Computed values

Br3F [Cmc21] | r2SCAN+D3(BJ) (remark: without LO-TO splitting) | highest-frequency Γ mode without LO–TO splitting 452 cm^-1
ZnGeO3 [Amm2], +1.6% strain applied along the [010] axis | PBEsol (remark: without LO-TO splitting) | highest-frequency Γ mode without LO–TO splitting 799 cm^-1
Be5Se2Te3 [I-4m2] | r2SCAN (remark: without LO-TO splitting) | highest-frequency Γ mode without LO–TO splitting 561 cm^-1
NiCuSn4 [P4/mmm] | SevenNet-0 (machine-learned potential) (remark: without LO-TO splitting) | highest-frequency Γ mode without LO–TO splitting 134 cm^-1
CaPt2Sn [P4/mmm] | HSE06 (remark: without LO-TO splitting) | highest-frequency Γ mode without LO–TO splitting 240 cm^-1
KInSe [Cmcm], on the lattice of KAuSe | r2SCAN (remark: without LO-TO splitting) | highest-frequency Γ mode without LO–TO splitting 228 cm^-1
Tl3SO4F [P-43m] | vdW-DF3-opt2 (remark: without LO-TO splitting) | highest-frequency Γ mode without LO–TO splitting 992 cm^-1
YSi2 [P6/mmm], +1.2% strain applied along the [1-100] axis | SevenNet-0 (machine-learned potential) (remark: without LO-TO splitting) | highest-frequency Γ mode without LO–TO splitting 324 cm^-1
PtAu2 [C2/m], -2.4% uniaxial strain along [100] | PBEsol (remark: without LO-TO splitting) | highest-frequency Γ mode without LO–TO splitting 172 cm^-1
ScInN2 [Pmmn], -2% strain applied along the [001] axis | PBEsol (remark: without LO-TO splitting) | highest-frequency Γ mode without LO–TO splitting 585 cm^-1
Nb7Ta [I4/mmm] | PET-MAD-S 1.6 (machine-learned potential) (remark: without LO-TO splitting) | highest-frequency Γ mode without LO–TO splitting 190 cm^-1
LaNiGa3 [I4mm] | HSE06 (remark: without LO-TO splitting) | highest-frequency Γ mode without LO–TO splitting 235 cm^-1
solid hydrogen peroxide (HO), +2.4% biaxial (110) strain at constant perpendicular cell length | LDA (remark: doubtful: the cell may not be fully relaxed; without LO-TO splitting) | highest-frequency Γ mode without LO–TO splitting 2567 cm^-1
Al5Sb3Se3 [Pmm2] | PBEsol (remark: without LO-TO splitting) | highest-frequency Γ mode without LO–TO splitting 403 cm^-1
Zr2AgZn [P4/mmm] | HSE12s (remark: without LO-TO splitting) | highest-frequency Γ mode without LO–TO splitting 182 cm^-1
CsZn4P2As [P4/mmm] | r2SCAN (remark: without LO-TO splitting) | highest-frequency Γ mode without LO–TO splitting 312 cm^-1
FeGa [Cmcm] | MACE-MPA-0 (machine-learned potential) (remark: not the ground state; doubtful: it relaxed to a cell whose proportions differ from the given one's by over 8%; without LO-TO splitting) | highest-frequency Γ mode without LO–TO splitting 261 cm^-1
BeTe [P-3m1] | GFN1-xTB (tight binding) (remark: doubtful: it relaxed to a cell whose proportions differ from the given one's by over 8%; without LO-TO splitting) | highest-frequency Γ mode without LO–TO splitting 680 cm^-1 [measured: BeTe (F-43m): highest zone-centre phonon = 461 cm⁻¹ (film, Raman scattering)]
NiAu2Cu [Pmmm] | HSE06 (remark: without LO-TO splitting) | highest-frequency Γ mode without LO–TO splitting 211 cm^-1
CdZnGeSe4 [I-4] | r2SCAN (remark: without LO-TO splitting) | highest-frequency Γ mode without LO–TO splitting 280 cm^-1
Zr6WPt [I4/mmm], -1.6% strain applied along the [110] axis | HSE06 (remark: without LO-TO splitting) | highest-frequency Γ mode without LO–TO splitting 210 cm^-1
Sr2IrH5 [I4mm], +3.6% uniaxial strain along [001] | HSE06 (remark: without LO-TO splitting) | highest-frequency Γ mode without LO–TO splitting 2001 cm^-1
SnGe3C2 [P3m1], pressurized to 5 GPa | PBEsol (remark: without LO-TO splitting) | highest-frequency Γ mode without LO–TO splitting 667 cm^-1
CdPdAu6 [I4/mmm], pressurized to 6 GPa | r2SCAN (remark: without LO-TO splitting) | highest-frequency Γ mode without LO–TO splitting 172 cm^-1